Simulation summary

When Mg4Co5Si3 (Amm2) is calculated with r2SCAN meta-GGA, the formation energy is -0.23 eV/atom.
We ran r2SCAN meta-GGA on Na2MgHg3 (P63/mmc) and found that its density is 7.53 g/cm³, its energy above competing phases is 60 meV/atom, its cohesive energy is 1.07 eV/atom and its states at Fermi level is 0.29 per eV per atom.
When K3Ag2Te2Cl (R-3m) is calculated with r2SCAN+rVV10, the volume is 30.9 Å³/atom.
We ran r2SCAN linear response, mean field on SrReO3 (Pm-3m) and found that its mean-field Néel temperature by linear response is 1511 K.
When Sm3TiBi5 (P63/mcm) is calculated with r2SCAN+rVV10, the bulk modulus is 66 GPa.
We ran r2SCAN+rVV10 on K4CrAgAs2 (Pmma) and found that its net magnetic moment is 0.00 μB/atom.
We ran r2SCAN+rVV10 on NaAgF4 (I4/mcm) and found that its volume is 12.8 Å³/atom. Experiment gives it a volume of 13.50 Å³/atom (diffraction).
We ran r2SCAN meta-GGA on ZrAl4C4 (P-3m1) and found that its shear modulus is 138 GPa and its Young's modulus is 332 GPa.
When Sr2AuSi3 (Fmmm) (spin polarization neglected) is calculated with r2SCAN meta-GGA, the formation energy is -0.69 eV/atom.
When Bi2ThSe5 (P-3m1) is calculated with r2SCAN+rVV10, the formation energy is -0.97 eV/atom.
We ran HSE06 hybrid DFT on Rb4LiCuO4 (C2/m) and found that its calculated band gap is 2.49 eV.
We ran RPBE against the same mixture on MgBe4S5 (I-4) (compare: mixture) and found that its energy in RPBE above the mixture of its competing phases is 37 meV per atom.
When FeWO4 (Pc) is calculated with r2SCAN+U, the volume is 12.6 Å³/atom. Experimentally, FeWO4 (P2/c) has a volume of 11.25 Å³/atom (diffraction).
We ran r2SCAN meta-GGA on Cu2HgS2 (P21/c) and found that its volume is 17.6 Å³/atom.
We ran r2SCAN+U on Ba2NiTeO6 (Fm-3m) and found that its formation energy is -2.20 eV/atom.
We ran r2SCAN meta-GGA on Dion–Jacobson RbCa2Ta3O10 and found that its volume is 14.4 Å³/atom. In the lab, it shows a volume of 13.99 Å³/atom (diffraction).
When U5O13 (Pbam) is calculated with r2SCAN+U, the volume is 15.5 Å³/atom.
When Rb2MnCl4 (I4/mmm) is calculated with r2SCAN+U, the density is 2.94 g/cm³ and the energy above competing phases is -5 meV/atom. Experimentally, Rb2MnCl4 (I4/mmm) has a density of 2.97 g/cm³ (K2NiF4 type, immersion).
We ran a learned potential, on a structure that the potential relaxed and DFT didn't on Rb2Sr2Ir2O9 (P-3m1) and found that its volume by a learned potential, on a structure that it relaxed and DFT didn't is 14.27 Å³ per atom, its formation energy by a learned potential, on a structure that it relaxed and DFT didn't is -1.620 eV per atom and its energy above rivals by a learned potential, on a structure that it relaxed and DFT didn't is 25 meV per atom.
We ran HSE06 hybrid DFT on TlF (Pbcm) and found that its calculated least direct gap is 3.87 eV.
When RbAuF4 (C2/m) is calculated with DD-r2SCANH with spin-orbit coupling, the calculated band gap is 8.24 eV.
We ran r2SCAN+rVV10 on RaPbCl6 (R-3) and found that its mean voltage with Li down to 1.5 V is 3.09 V, its capacity for Li down to 1.5 V is 166 mAh/g and its change of volume with Li down to 1.5 V is 17 %.
We ran r2SCAN meta-GGA on LiCrSe2 (Pnma) and found that its volume is 18.1 Å³/atom.
We ran r2SCAN meta-GGA on MnPtBe2 (P4/mmm) and found that its formation energy is -0.43 eV/atom.